{"compound": "Co3NiSi4", "space_group": "R3", "method": "PBE", "volume [Å³/atom]": 11.0}
{"compound": "rhombohedral HfAl2BaO6", "space_group": "R32, no. 155", "method": "PBEsol", "density [g/cm³]": 7.170, "mean distance to the nearest neighbour [Å]": 1.993, "lattice constant a [Å]": 5.340, "lattice constant c [Å]": 13.11}
{"compound": "tetragonal AgNaCl2", "space_group": "P4/mmm, no. 123", "method": "PBE", "density [g/cm³]": 3.739, "mean distance to the nearest neighbour [Å]": 2.812, "lattice constant a [Å]": 3.991, "lattice constant c [Å]": 5.624, "mean distance from the Na site to its 6 nearest neighbours [Å]": 2.819}
{"compound": "orthorhombic Co7Mn", "space_group": "Cmm2, no. 35", "system": "under uniaxial strain of +2% in the [100] direction", "method": "PBE", "lattice constant a [Å]": 5.066, "lattice constant b [Å]": 8.171, "lattice constant c [Å]": 4.296, "density [g/cm³]": 8.730, "mean distance to the nearest neighbour [Å]": 2.468, "shortest distance from Mn to its first shell of neighbours [Å]": 2.487}
{"compound": "monoclinic titanium orthosilicate (TiSiO4)", "space_group": "P2, no. 3", "system": "-1.5% (100) biaxial strain", "method": "PBEsol", "calculated band gap [eV]": 4.04}
{"compound": "Pd6GeSi2", "space_group": "P-62m", "system": "+1% uniaxial strain along [11-20]", "method": "SevenNet-0 (machine-learned potential)", "remark": "doubtful: it relaxed to a cell whose proportions differ from the given one's by over 8%", "volume [Å³/atom]": 15.0}
{"compound": "tetragonal MoRu2Si6", "space_group": "I4/mmm, no. 139", "method": "PBEsol", "formation energy [eV/atom]": -0.42}
{"compound": "triclinic In5BP2As4", "space_group": "P1, no. 1", "method": "PET-OMAD-S+D3(BJ) (machine-learned potential)", "shear modulus (Hill average) [GPa]": 26.73, "Young's modulus (Hill average) [GPa]": 69.18, "Poisson's ratio (Hill average)": 0.294, "longitudinal speed of sound in a polycrystal [km/s]": 4.135, "transverse speed of sound in a polycrystal [km/s]": 2.233, "elastic Debye temperature [K]": 255.7}
{"compound": "tetragonal tungsten(VI) oxide (WO3)", "space_group": "P-42_1m, no. 113", "measured": "WO3 (monoclinic, P21/c): formation enthalpy = -842.7 kJ/mol (298 K)", "method": "r2SCAN", "formation energy [eV/atom]": -2.31}
{"compound": "wurtzite gallium nitride", "measured": "highest zone-centre phonon = 692 cm⁻¹ (300 K, inelastic x-ray scattering)", "method": "PBEsol", "remark": "without LO-TO splitting", "highest zone-center phonon [cm-1]": 677}
{"compound": "LiZnC12", "space_group": "P6/mmm", "system": "-1.6% biaxial strain in the (11-20) plane", "method": "PBE", "volume [Å³/atom]": 13.1}
{"compound": "rhombohedral Cu2IrReN6", "space_group": "R-3, no. 148", "system": "pressure: 12 GPa", "method": "LDA", "density of states within about 0.2 eV of the Fermi level [states/eV per atom]": 0.544}
{"compound": "monoclinic MnCrLi2O4", "space_group": "C2/c, no. 15", "method": "r2SCAN", "magnetic moment [μB/atom]": 0.00}
{"compound": "trigonal AlGa3In2Sb6", "space_group": "P3m1, no. 156", "method": "PBEsol", "volume [Å³/atom]": 30.7}
{"compound": "face-centered cubic scandium", "measured": "Sc (P63/mmc): Poisson's ratio = 0.279 (polycrystal, 295 K), longitudinal speed of sound = 5.57 km/s, transverse speed of sound = 3.07 km/s, Debye temperature = 360 K (compiled low-temperature limit)", "method": "r2SCAN", "elastic constant C44 [GPa]": 29.21, "Poisson's ratio (Hill average)": 0.347, "longitudinal speed of sound in a polycrystal [km/s]": 5.012, "transverse speed of sound in a polycrystal [km/s]": 2.427, "elastic Debye temperature [K]": 277.0}
{"compound": "YSc2InN4", "space_group": "I4/mmm", "system": "-2.4% uniaxial strain along [110], other dimensions held", "method": "PBE", "calculated smallest direct gap [eV]": 0.620}
{"compound": "rhombohedral Te3MoO12", "space_group": "R-3, no. 148", "system": "+1% (0001) biaxial strain", "method": "HSE06@PBE", "calculated band gap [eV]": 3.08}
{"compound": "rhombohedral GaInSc3N5", "space_group": "R3m, no. 160", "method": "SevenNet-0 (machine-learned potential)", "shear modulus (Hill average) [GPa]": 68.11, "Young's modulus (Hill average) [GPa]": 182.3, "elastic constant C11 [GPa]": 302.7, "elastic constant C12 [GPa]": 149.6, "elastic constant C13 [GPa]": 115.5, "elastic constant C33 [GPa]": 323.8}
{"compound": "orthorhombic hafnium germanate (HfGeO4)", "space_group": "Cmmm, no. 65", "method": "MACE-MPA-0 (machine-learned potential)", "remark": "without LO-TO splitting", "highest zone-center phonon [cm-1]": 763}
{"compound": "quaternary Heusler MnCoNiSn", "space_group": "F-43m", "method": "SevenNet-l3i5 (machine-learned potential)", "formation energy [eV/atom]": -0.15}
{"compound": "In5GaSe6", "system": "sheet", "method": "r²SCAN+rVV10", "calculated smallest direct gap [eV]": 2.213}
{"compound": "AlB2-type niobium diboride", "space_group": "P6/mmm, no. 191", "measured": "band gap = 0 eV (AlB2 type, a metal, no gap)", "method": "LDA+SOC", "calculated band gap [eV]": 0.00}
{"compound": "tetragonal Zn2NCl", "space_group": "P-4m2, no. 115", "method": "PBEsol", "remark": "doubtful: the gap is so narrow that the bands may be inverted", "hole mass (harmonic mean over directions) [m_e]": 1.429}
{"compound": "W4Se5Te3", "space_group": "P3m1", "system": "-1.5% uniaxial strain along [1-100]", "method": "r²SCAN+rVV10", "calculated smallest direct gap [eV]": 1.121}
{"compound": "trigonal chromium(II) bromide (CrBr2)", "space_group": "P-3m1, no. 164", "system": "pressure: 3 GPa", "method": "PET-OMat-S (machine-learned potential)", "remark": "doubtful: it includes the strain energy of another functional's geometry", "enthalpy relative to the C2/m structure [meV/atom]": 23.89}
{"compound": "RuIr", "space_group": "P4/mmm", "system": "+1.5% shear strain between [001] and [110]", "method": "MACE-MPA-0 (machine-learned potential)", "lowest optical phonon at the zone centre (negative if imaginary) [cm⁻¹]": 123.8}
{"compound": "titanium disulfide (TiS2)", "system": "2D form", "method": "r2SCAN", "electron affinity [eV]": 5.77}
{"compound": "trigonal Mg4GeSiO8", "space_group": "P3m1, no. 156", "system": "under uniaxial strain of +0.8% in the [0001] direction", "method": "r2SCAN", "remark": "doubtful: the differences between the cells may be largely numerical noise or rounding", "electron effective mass [m_e]": 0.43}
{"compound": "orthorhombic ZnAg6Si", "space_group": "Pmm2, no. 25", "system": "+2.25% biaxial strain in (001), no Poisson relaxation", "method": "WC", "calculated band gap [eV]": 0.00}
{"compound": "trigonal GaAl3Cu4O8", "space_group": "P-3m1, no. 164", "method": "MACE-MPA-0 (machine-learned potential)", "formation energy [eV/atom]": -2.01}
{"compound": "rhombohedral LuTlTe2", "space_group": "R-3m, no. 166", "system": "in the TlSbTe2 lattice", "method": "PET-OMat-S (machine-learned potential)", "elastic constant C44 [GPa]": 22.57, "Poisson's ratio (Hill average)": 0.244, "longitudinal speed of sound in a polycrystal [km/s]": 2.648, "transverse speed of sound in a polycrystal [km/s]": 1.541, "elastic Debye temperature [K]": 155.6}
{"compound": "orthorhombic GaAlO3", "space_group": "Pnma, no. 62", "method": "r²SCAN+rVV10", "volume [Å³/atom]": 9.2}